Calculated properties

With GLLB-SC, we obtain for potassium zinc telluride (K6ZnTe4) (space group P6_3mc, hexagonal) a computed smallest direct gap of 3.780 eV. Calculations on SiC (space group P3m1) (+1.2% biaxial strain in the (10-10) plane) with HSE06@PBE yield a computed smallest direct gap of 3.896 eV. In the lab, unstrained SiC (3C, F-43m) shows a smallest direct gap of 6.0 eV (298 K). Calculations on lanthanum lutetium oxide (LaLuO3) (space group I4/mcm, tetragonal) with vdW-DF-cx yield a computed smallest direct gap of 2.280 eV. As measured, LaLuO3 (Pnma) has an optical gap of 5.6 eV (at an unstated temperature, on a single crystal). Calculations on barium strontium zirconium oxide (BaSrZr2O6) (space group Amm2, orthorhombic) (relaxed from orthorhombic Amm2) with HSE06@PBE yield a computed smallest direct gap of 5.419 eV.